We ran HSE06 on Al31CuO48 (#146) and found that its calculated band gap is 3.10 eV.

We ran HSE06 on Ce2O7Y2 (#227) and found that its calculated band gap is 3.21 eV.

We ran HSE06 on CrLi4O6Pd (#5) and found that its calculated band gap is 2.39 eV.

We ran HSE06 on S4Sn3 (#12) and found that its calculated band gap is 0.74 eV.

We ran HSE06 on B2K2Se7 (#15) and found that its calculated band gap is 2.71 eV.

We ran HSE06 on Ba5Ga6O14 (#36) and found that its calculated band gap is 4.57 eV.

When ordered Sr0.5Ca0.5P (#189) is calculated with HSE06, the calculated band gap is 1.15 eV.

When CaO4Y2 (#227) is calculated with G0W0 with spin-orbit coupling, the calculated band gap is 6.50 eV.

When As3In5Se3 (#8) is calculated with HSE06, the calculated band gap is 1.01 eV.

We ran rev-vdW-DF2 on tetradymite-type Sb2SeTe2 (#166) and found that its calculated band gap is 0.00 eV. Measurements on it find a band gap of 0.34 eV (296 K, optical transmission).

We ran DD-RSH-CAM with spin-orbit coupling on O12Rb2TiW3 (#166) and found that its calculated band gap is 4.60 eV.

When CaMg5P4 (#164) is calculated with HSE06, the calculated band gap is 1.95 eV.

When Bi6O19Sr4 (#197) is calculated with r2SCAN, the calculated band gap is 0.72 eV.

We ran HSE06 on ordered Mg0.875Zn0.125VO2 (#2) and found that its calculated band gap is 2.83 eV.

We ran HSE06 on wurtzstannite Cu2GeS4Zn and found that its calculated band gap is 1.82 eV. In the lab, it shows a band gap of 2.25 eV (wurtz-stannite, direct).

We ran HSE06 on Ca7O16V8Zn (#12) and found that its calculated band gap is 2.50 eV.

When Sn11RuO24 (Pmmm) is calculated with HSEsol, the calculated band gap is 2.45 eV.

We ran r2SCAN on Ge3Rh5 (#55) and found that its calculated band gap is 0.00 eV. Measurements on it find a band gap of 0 eV (a metal, no gap).

We ran DD-r2SCANH with spin-orbit coupling on ordered AgTe0.5S1.5 (#9) and found that its calculated band gap is 2.31 eV.

We ran HSE06 on InS2Tl-II and found that its calculated band gap is 1.23 eV. Experimentally, InS2Tl (C2/c) has a band gap of 2.2 eV (indirect).

We ran DD-r2SCANH with spin-orbit coupling on AlSiTe (#166) and found that its calculated band gap is 1.84 eV.

When Ga2Se5 (#12) is calculated with HSE06, the calculated band gap is 1.76 eV.

When Mg8Al15OsO32 (R-3m) is calculated with r2SCAN, the calculated band gap is 0.86 eV.

When wurtzite MgSe (P63mc) is calculated with G0W0 with spin-orbit coupling, the calculated band gap is 4.51 eV. When MgSe (zinc blende, F-43m) is measured, the band gap is 4.05 eV (300 K).